Crystal & Space group & System & Theory & V/N [Å³/atom] & measured \\
\hline
CoIrPAs & Pmm2 & - & GGA-PBEsol & 14.0 & - \\
alumotantite (AlTaO$_{4}$) & - & biaxial ε$_{∥}$ = +0.8%, (010) plane & MACE-MPA-0 (machine-learned potential) & 10.4 & unstrained AlTaO4 (Pbcn): volume = 10.06 Å³/atom (diffraction) \\
In$_{4}$Al$_{2}$As$_{3}$Sb$_{3}$ & C2 & - & r²SCAN & 29.6 & - \\
GeSb$_{2}$SeTe$_{3}$ & Imm2 & external pressure of 1 GPa & r²SCAN & 30.8 & - \\
Hf$_{3}$SiO$_{8}$ & Immm & biaxial ε$_{∥}$ = -0.75%, (100) plane & r²SCAN & 11.1 & - \\
TbV$_{7}$O$_{12}$ & C2/m & - & PBE+U & 10.9 & - \\
FeCo$_{2}$NiB$_{4}$ & Pm & under uniaxial strain of +2% in the [010] direction & PET-OMat-S (machine-learned potential) & 7.9 & - \\
RuCo$_{2}$Cu & Cm & biaxial ε$_{∥}$ = -3%, (100) plane & GGA-PBE & 11.5 & - \\